DFT results

formula  space group  lab value  method  remark  result
silver chromium fluoride (Ag6CrF12)  #148  -  HSE06  -  computed min. direct gap 0.20 eV
LiI  Fm-3m  band gap = 5.9 eV  HSE06  -  computed min. direct gap 5.39 eV; computed E_g (with SOC) 4.94 eV; computed smallest direct gap including spin–orbit coupling (SOC) 5.01 eV
Na2PbF4  Fd-3m  -  r2SCAN  -  computed min. direct gap 4.63 eV; computed E_g (with SOC) 4.20 eV
Nd3WO6(BO3)  P63  -  HSE06  4f levels left out  computed min. direct gap 4.92 eV; computed E_g (with SOC) 4.83 eV; computed smallest direct gap including spin–orbit coupling (SOC) 4.85 eV
zirconium titanium oxide (ZrTiO4)  #14  ZrTiO4 (alloy, Pbcn): band gap = 3.65 eV (diffuse reflectance at room temperature)  HSE06  -  computed min. direct gap 3.71 eV; computed E_g (with SOC) 3.71 eV
potassium rhenium fluoride (K2ReF6)  #136  -  HSE06  -  computed min. direct gap 5.02 eV
lanthanum magnesium zinc telluride (La2MgZnTe5)  #36  -  HSE06  -  computed min. direct gap 1.57 eV; computed E_g (with SOC) 1.13 eV; computed smallest direct gap including spin–orbit coupling (SOC) 1.30 eV
sodium uranium molybdenum oxide (Na2UMo2O10)  #19  -  HSE06  -  computed min. direct gap 4.27 eV; computed E_g (with SOC) 4.04 eV; computed smallest direct gap including spin–orbit coupling (SOC) 4.08 eV
FrH2Cl3  #15  -  r2SCAN+rVV10  -  computed min. direct gap 5.83 eV; computed E_g (with SOC) 5.83 eV; computed smallest direct gap including spin–orbit coupling (SOC) 5.83 eV
YCoF5  C2/c  -  HSE06  -  computed min. direct gap 5.16 eV
potassium yttrium palladium chloride (KYPdCl6)  #149  -  HSE06  -  computed min. direct gap 2.77 eV
Cs2PBr5  #107  -  HSE06  -  computed min. direct gap 3.36 eV; computed E_g (with SOC) 3.07 eV